Computed values

PET-OMAD-S (machine-learned potential) predicts that In2Al3Sb5 (R3m) has a volume of 31 Å³ per atom.
DFT-HSE06 predicts that tetragonal RbAgGe2 (P4/mmm, no. 123) has a calculated band gap of 1.0 eV.
SOGGA gives rhombohedral Al4PAs2Sb (R3m, no. 160) a volume of 24 Å³ per atom.
DFT-r2SCAN gives tetragonal Ag2Co5 (I4/mmm, no. 139) (remark: doubtful: it relaxed to a cell whose proportions differ from the given one's by over 8%) a volume of 13 Å³ per atom.
DFT-PBEsol predicts that orthorhombic RbAgGaF5 (Pmmm, no. 47) has a lowest optical phonon at the zone centre (negative if imaginary) of -52.35 cm⁻¹, a mean electronic relative permittivity of 2.335 and a long-wavelength refractive index (mean over directions) of 1.528.
DFT-HSE06 gives tetragonal Pb3MgSe4 (P4/mmm, no. 123) a mean electron mass of 0.15 electron masses.
Measurements on unstrained Ba2CaWO6 (I4/m) find a band gap of 3.6 eV (powder, diffuse reflectance). DFT-HSE06 predicts that monoclinic Ba2CaWO6 (barium calcium tungstate) (C2/m, no. 12) (-1% [001] uniaxial strain) has a calculated smallest direct gap of 4.363 eV.
DFT-r2SCAN predicts that rhombohedral GaAl4P3As2 (R3m, no. 160) has a lattice constant a of 3.929 Å, a lattice constant c of 48.09 Å, a density of 3.258 g/cm³ and a mean distance to the nearest neighbour of 2.392 Å.
DFT-r2SCAN predicts that InGa5P3Sb3 (P3m1) (at 2 GPa) has a lowest optical phonon at the zone centre (negative if imaginary) of 26.16 cm⁻¹.
HISS gives hexagonal Cu5Si (pentacopper silicide) (P-62m, no. 189) (-3% [11-20] uniaxial strain) a calculated band gap of 0.0 eV.
DFT-PBEsol gives tetragonal CdMgTe2 (P4/mmm, no. 123) a density of states within about 0.2 eV of the Fermi level of 0.332 states/eV per atom and a mean Fermi velocity of 4.139 10⁵ m/s.
DFT-r2SCAN predicts that monoclinic Rb4HCl2Br (P2/m, no. 10) (+1% [100] uniaxial strain) has a lowest optical phonon at the zone centre (negative if imaginary) of 36.26 cm⁻¹.
vdW-DF3-opt1 gives hexagonal HfNbAsP (P6_3mc, no. 186) a density of states within about 0.2 eV of the Fermi level of 0.441 states/eV per atom.
DFT-r2SCAN gives hexagonal CaCdAsH (P6_3mc, no. 186) a static permittivity of 16.
Experiment gives NbCo2Sn (Fm-3m) a volume of 14.56 Å³/atom (diffraction). vdW-DF-cx predicts that Heusler NbCo2Sn has a volume of 14 Å³ per atom.
DFT-HSE06 gives cubic MnNi2 (Fd-3m, no. 227) (remark: not the ground state) a lowest optical phonon at the zone centre (negative if imaginary) of 150.7 cm⁻¹.
rVV10 predicts that monoclinic ZrSn2Te6 (C2/m, no. 12) has a density of 6.149 g/cm³, a mean distance to the nearest neighbour of 3.005 Å, a lattice constant a of 14.29 Å, a lattice constant b of 4.165 Å, a lattice constant c of 10.04 Å and a β of the conventional cell of 98.19 °.
DFT-PBEsol predicts that rhombohedral LaInSe2 (R3m, no. 160) has a hole mass (harmonic mean over directions) of 0.290 m_e, a shear modulus (Hill average) of 14.17 GPa, a Young's modulus (Hill average) of 37.60 GPa, an elastic constant C11 of 57.72 GPa and an elastic constant C12 of 28.07 GPa.
DFT-r2SCAN gives HfTiSi (P4/nmm) (+2.4% uniaxial strain along [110], other dimensions held) a mean distance to the nearest neighbour of 2.696 Å, a shortest distance from Hf to its first shell of neighbours of 2.751 Å and a longest distance from Hf to its first shell of neighbours of 2.812 Å.
r²SCAN+rVV10 gives trigonal Re2STe3 (P-3m1, no. 164) (remark: doubtful: two programs disagree under rVV10) a lattice constant c of 26.39 Å.
DFT-r2SCAN gives Rb2CaCl2I2 (I4/mmm) a static permittivity of 7.
As measured, W3Si (Pm-3n) has a band gap of 0 eV (A15, a metal, no gap). DFT (LDA) predicts that A15 W3Si (Pm-3n) has a calculated band gap of 0.0 eV.
HISS+SOC predicts that orthorhombic Cs2SICl3Br2 (Fmm2, no. 42) (remark: doubtful: it includes the strain energy of another functional's geometry) has an energy of mixing from Cs2SCl4Br2 and Cs2SI4Br2 in the I4/mmm structure of 13.61 meV/atom.
DFT-HSE06 predicts that monoclinic HfMoSn2S8 (C2/m, no. 12) has a lowest optical phonon at the zone centre (negative if imaginary) of -127.8 cm⁻¹.